DFT results

Within PBEsol, tetragonal lead in #139 is found to have a C33 of 55.29 GPa, a C44 of 20.06 GPa, a VRH Poisson's ratio of 0.382, a vL (polycrystal) of 2.363 km s⁻¹, a polycrystalline shear wave velocity of 1.033 km s⁻¹ and an elastic-constant Debye temperature TD of 111.8 K. Measurements on Pb (Fm-3m) find a Poisson's ratio of 0.44 (polycrystal, 295 K), a transverse speed of sound of 690 m/s, or 0.69 km/s (polycrystal, 293 K, isotropic, unbounded solid) and a Debye temperature of 105 K (0 K, from elastic constants). Measurements on Pb (phase not stated) find a longitudinal speed of sound of 2.16 km/s (bulk (plate) velocity, annealed).

Within PBEsol, Sn3SeTe2 in P-3m1 (P-3m1 order with 17% unlike pairs) is found to have a volume per atom of 29.2 A^3/atom.